## ordered Nb0.5Ta0.5N (P-3m1)
PET-OMat-S (machine-learned potential) results
E_form: -1.0 eV atom⁻¹

## SnSi2O6 (C222), at 4 GPa
rev-vdW-DF2 results
remark: doubtful
directionally averaged hole effective mass (harmonic mean): 2.302 m_e

## FeRhPtAl (Pmmm)
PET-OMat-S (machine-learned potential) results
GH: 71.67 GPa
Young's modulus E in the Hill approximation: 190.2 GPa
VRH Poisson's ratio: 0.327
polycrystalline longitudinal elastic wave velocity vl: 4.969 km s⁻¹
polycrystalline shear wave velocity: 2.520 km s⁻¹
Debye temperature from elastic wave velocities: 348.9 K

## B2AsSb (P-4m2)
PBE+D3(BJ) results
elastic stiffness constant C33: 228.0 GPa
elastic stiffness constant C44: 123.2 GPa
VRH Poisson's ratio: 0.153
estimated Vickers hardness (empirical correlation): 15.79 GPa
polycrystalline longitudinal elastic wave velocity vl: 6.645 km s⁻¹
polycrystalline shear wave velocity: 4.252 km s⁻¹

## ordered ZnSe0.5Te0.5 (P3m1), +1.5% biaxial strain in the (11-20) plane, other dimensions held
PET-OMat-S (machine-learned potential) results
E_strain: 3.921 meV atom⁻¹
average in-plane stress (σxx + σyy)/2 (tensile > 0): 1.534 GPa

## zinc germanium nitride (ZnGeN2) (P3m1)
DFT (LDA) results
remark: doubtful: it includes the strain energy of another functional's geometry
energy relative to the Pna21 phase: 197.5 meV atom⁻¹

## HgGaTe2 (R-3m), on the lattice of InGaTe2
DFT-r2SCAN results
average vF: 11.25 10⁵ m/s

## ordered Sc0.5In0.25Al0.25N (P2/m)
DFT-PBE results
unit cell dimension a: 5.399 angstrom
b-axis length: 3.184 angstrom
length of lattice vector c: 5.513 angstrom
density: 5.350 g/cm^3
average nearest-neighbour interatomic distance: 2.195 angstrom
conventional unit cell angle β: 109.6 degrees

## InGaTe3 (P63/mmc)
PBE+D3(BJ) results
mean atomic volume: 32 A^3/atom

## MgS (P63mc), started as P63mc
DFT-PBEsol results
calculated lowest direct band-gap energy E_dir: 3.317 eV

## MnP-type nickel germanide
DFT (LDA) results
density of states within about 0.2 eV of the Fermi energy: 0.306 states/eV per atom

## ordered YCI0.5Br0.5, isolated sheet, +2% uniaxial strain along a shortest lattice vector, other dimensions held
DFT-PBE results
remark: doubtful
vacuum work function: 4.5 eV

## magnesite (magnesium carbonate) (R-3c)
DFT-PBEsol results
mean atomic volume: 9 A^3/atom
experiment: volume = 9.30 Å³/atom (diffraction)

## Ge2As2Te5 (P-3m1), +0.5% uniaxial strain along [11-20]
HSE06@PBE results
calculated lowest direct band-gap energy E_dir: 0.602 eV

## PbNi2O3 (Cmmm), at 6 GPa
TPSS results
net magnetic moment μ: 0.2 μ_B/atom

## Bi2TlAlO6 (P4/mmm)
LAK results
remark: doubtful
density of states within about 0.2 eV of the Fermi energy: 0.088 states/eV per atom